Q: What does r2SCAN0 give for Cs2AgInCl6 double perovskite [Fm-3m, No. 225]?
A: The a is 10.501 Å.
In experiments on it, a = 10.469 Å (213 K, diffraction).

Task: estimate the BLYP result for orthorhombic perovskite TmFeO3.
Answer: V/N 11.5 Å^3/atom
Experiment gives TmFeO3 (Pnma) a volume of 11.10 Å³/atom (diffraction).

Q: What does G0W0 from r2SCAN, plus r2SCAN's shift by spin-orbit coupling give for K2NiF4-type Ba2ZrS4 (geometry optimized at the r²SCAN+rVV10 level)?
A: The calculated bandgap is 1.77 eV.

Q: What does r2SCAN give for L12 Fe3Pt [Pm-3m]?
A: The a is 3.749 Å.
Measurements on Fe3Pt (Pm-3m) find a = 3.73 Å (L1_2 cubic).

Task: estimate the AM05 result for A15 Mo3Ga [Pm-3n].
Answer: a 4.906 Å
Experimentally, it has a = 4.938 Å (35 K, diffraction).

Task: estimate the PBE result for Rb2AgVS4 [Fddd].
Answer: a 5.834 Å, unit cell dimension b 13.752 Å and length of lattice vector c 23.774 Å
Experimentally, it has a = 5.82, b = 13.359, c = 23.184 Å (diffraction, on the paper's own axes).

Q: What does vdW-DF3-opt2 give for NaCl-type ThN?
A: The a is 5.153 Å.
Experimentally, it has a = 5.16 Å (NaCl type).

Task: estimate the RPBE result for Ca4GdO(BO3)3 [Cm].
Answer: V/N 13.3 Å^3/atom
In experiments on it, the volume is 12.49 Å³/atom (diffraction).

Q: What does MS2 give for TmAu3 [Pmmn, No. 59]?
A: The ΔE_f is -0.72 eV/atom.

Task: estimate the r2SCAN0 result for tetragonal CsAuI3 perovskite [I4/mmm].
Answer: calculated direct band gap 2.06 eV
In the lab, it shows an optical gap of 1.31 eV (distorted perovskite, optical reflectivity).

Task: estimate the PBE0 result for Li2ZnSnSe4 [Pc].
Answer: calculated direct band gap 3.27 eV
In experiments on it, the band gap is 2.0 eV (powder, diffuse reflectance).

Task: estimate the r2SCAN-L result for antifluorite Mg2Si.
Answer: ΔE_f -0.19 eV/atom
Experimentally, Mg2Si (Fm-3m) has a formation enthalpy of -63.59 kJ/mol (cubic).

Q: What does HSE06 give for 2H-WSe2?
A: The a is 3.287 Å and the length of lattice vector c is 14.730 Å.
Experiment gives it a = 3.282, c = 12.937 Å (2H).

Q: What does PBEsol with ACBN0's U's give for monoclinic NaSbS2 [C2/c, No. 15] (based on the r2SCAN crystal structure)?
A: The calculated bandgap is 1.19 eV.
In the lab, it shows a band gap of 1.73 eV (monoclinic, powder, 300 K, UV-Vis diffuse reflectance).

Task: estimate the PBE0 result for filled skutterudite PrFe4P12.
Answer: stiffness matrix element C33 354 GPa, stiffness matrix element C44 128 GPa and stiffness matrix element C66 128 GPa

Q: What does r2SCAN+rVV10 give for filled skutterudite CaFe4Sb12?
A: The longitudinal velocity of sound is 4.54 km/s, the transverse elastic wave velocity is 2.75 km/s and the Debye temperature (Θ_D) is 318 K.

Q: What does r2SCAN+D4 give for ilmenite FeTiO3 [R-3]?
A: The calculated bandgap is 0.09 eV.

Task: estimate the MS2 result for TeCl4 [C2/c, No. 15].
Answer: ΔE_f -0.68 eV/atom
Measurements on TeCl4 (C2/c) find a formation enthalpy of -326.4 kJ/mol, or -0.6766 eV/atom (298 K).

Q: What does optB86b-vdW give for KEuSiS4 [P21, No. 4]?
A: The net magnetic moment μ is 0.86 μB per atom.

Task: estimate the PBE result for orthorhombic LaGaO3 (remark: of the electrons alone, at long wavelengths).
Answer: index of refraction (n) 2.25 and birefringence magnitude 0.0296

Q: What does BEEF-vdW give for chalcopyrite AgFeSe2?
A: The ΔE_f is -0.20 eV/atom.

Q: What does revPBE give for rock salt CeN?
A: The ΔE_f is -1.35 eV/atom.
Measurements on CeN (Fm-3m) find a formation enthalpy of -331 kJ/mol (298 K).

Q: What does MS2 give for rock-salt SrTe [Fm-3m]?
A: The V/N is 37.3 Å^3/atom.

Task: estimate the optB86b-vdW result for Cs3Sb2Br9 [P-3m1].
Answer: calculated direct band gap 1.80 eV
Experimentally, it has an optical gap of 2.66 eV (powder, exciton absorption peak).

Q: What does optB88-vdW give for rutile MnF2 [P42/mnm]?
A: The a is 4.887 Å and the length of lattice vector c is 3.312 Å.
When it is measured, a = 4.87, c = 3.3 Å (rutile).

Task: estimate the vdW-DF3-opt2 result for ZnIn2Te4 [I-4].
Answer: V/N 33.5 Å^3/atom

Q: What does PBEsol give for LuIr2 [Fd-3m]?
A: The a is 7.425 Å.
Measurements on LuIr2 (Fd-3m) find a = 7.46 Å (diffraction).

Q: What does HSEsol give for CsCl-type ScCu?
A: The V/N is 16.8 Å^3/atom.
As measured, it has a volume of 17.26 Å³/atom (diffraction).

Q: What does vdW-DF2 give for cubic Laves phase ZrV2?
A: The spin moment of vanadium is 0.00 μ_B.

Task: estimate the optB86b-vdW result for MnSiO3 [P21/c].
Answer: spin moment of manganese 4.07 μ_B

Task: estimate the PET-MAD (a learned potential that was trained on r2SCAN), at its own relaxed structure and not DFT's result for PbSiO3 [P2/c, No. 13].
Answer: ΔE_f -2.38 eV/atom
In the lab, it shows a formation enthalpy of -273.83 kcal/mol (alamosite).

Task: estimate the optB88-vdW result for K4Si23 clathrate.
Answer: ΔE_f -0.03 eV/atom